Computed values

MgZn2Te3 (space group Cc)
functional: r2SCAN
volume per atom: 30.3 A^3/atom

Ca7Pd8GaTe8O48 (space group P1)
functional: r2SCAN
remark: the magnetic order is undecided
magnetic moment per atom: 0.01 Bohr magnetons per atom

Y3InO6 (21-34) (space group R-3)
functional: r2SCAN+rVV10
EA (semi-local DFT): 1.36 eV
VBM depth below vacuum (semi-local functional): 5.56 eV

AlIrO4 (space group P21/c)
functional: r2SCAN
largest site-resolved magnetic moment: 0.42 μ_B
magnetization: 0.00 T
magnitude of the spin polarization at the Fermi level: 0.00 %
energy of the lowest non-ferromagnetic order relative to the ferromagnetic state: -15 meV per magnetic atom

Ti3Se3S (space group Cm)
functional: r2SCAN+rVV10
density: 5.16 g/cc
energy above the convex hull of competing phases: 49 meV atom⁻¹
cohesive energy (E_coh): 5.13 eV atom⁻¹
electronic density of states at the Fermi level N(EF): 0.44 per eV per atom

Bi2Sn3Te6 (space group R-3m)
functional: the study of doping limits (r2SCAN+rVV10, against HSE06's band edges)
n-type doping limit below the CBM: 0.42 eV
p-type pinning energy relative to the VBM: -0.19 eV

Fe8Ga (space group R-3)
functional: r2SCAN
B0: 165 GPa

chalcopyrite CuInTe2
functional: HSE06+D3
volume per atom: 29.0 A^3/atom
lab value: volume 29.33 Å³/atom (diffraction)

LaHf4N6 (10-1) (space group C2/m), slab: large
functional: RPBE
DFT-RPBE adsorption energy E_ads of H: -0.236 eV

jeppeite (K2Ti6O13) (space group C2/m)
functional: HSEsol
computed lowest direct bandgap: 4.66 eV
density: 3.68 g/cc
energy above the convex hull of competing phases: -20 meV atom⁻¹
lab value: band gap 3.5 eV (powder), density 3.3 g/cm³ (single crystal, whiskers)

PbSnS3 (space group Pnma)
functional: r2SCAN+rVV10
minimum site-exchange energy of two unlike atoms: 1.67 eV

BaTa2O6 (space group P-31m)
functional: HSE06
heat of formation: -3.12 eV atom⁻¹